{"compound": "La₃FeO₆", "space_group": "Cmc2₁", "method": "r2SCAN+U+rVV10", "volume [Å³ per atom]": 15.7}
{"compound": "ScHfMo₄", "space_group": "F4̄3m", "method": "r2SCAN", "volume [Å³ per atom]": 18.0}
{"compound": "Dy₃CrO₆", "space_group": "R3̄", "method": "r2SCAN+U", "volume [Å³ per atom]": 13.4}
{"compound": "calcium metagermanate (CaGeO₃)", "space_group": "R3̄m", "method": "HSE06", "volume [Å³ per atom]": 11.3, "expt.": "CaGeO3 (Pnma): volume 10.32 Å³/atom (diffraction)"}
{"compound": "Ca₂Zr₇O₁₆", "space_group": "R3̄", "method": "r2SCAN", "volume [Å³ per atom]": 12.4}
{"compound": "Nb₃Mo₂Ru", "space_group": "P3̄m1", "method": "r2SCAN", "volume [Å³ per atom]": 16.4}
{"compound": "LiNi₂H₃P₄O₁₄", "space_group": "Cc", "method": "r2SCAN+U", "volume [Å³ per atom]": 10.8}
{"compound": "spinel zinc gallate", "method": "r2SCAN", "volume [Å³ per atom]": 10.3}
{"compound": "Ba₂Ag₂Te₃", "space_group": "C2/m", "method": "r2SCAN", "volume [Å³ per atom]": 33.9}
{"compound": "RbNbCl₆", "space_group": "C2/c", "method": "r2SCAN+rVV10", "volume [Å³ per atom]": 26.6}
{"compound": "thorium digermanide (ThGe₂)", "space_group": "Cmmm", "method": "r2SCAN", "volume [Å³ per atom]": 23.5}
{"compound": "Ca₃BiMn₄O₁₂", "space_group": "Pm", "method": "r2SCAN", "volume [Å³ per atom]": 10.7}
{"compound": "lutetium stannate (Lu₂Sn₂O₇)", "space_group": "Fd3̄m", "method": "r2SCAN", "volume [Å³ per atom]": 12.5}
{"compound": "MgBeTe₂", "space_group": "I4̄2d", "method": "r2SCAN", "volume [Å³ per atom]": 27.8}
{"compound": "lithium cyanamide (Li₂CN₂)", "space_group": "I4/mmm", "method": "r2SCAN", "volume [Å³ per atom]": 11.7, "expt.": "volume 11.78 Å³/atom (diffraction)"}
{"compound": "SrZnO2", "space_group": "Pnma", "method": "r2SCAN+rVV10", "volume [Å³ per atom]": 13.6, "expt.": "volume 13.90 Å³/atom (diffraction)"}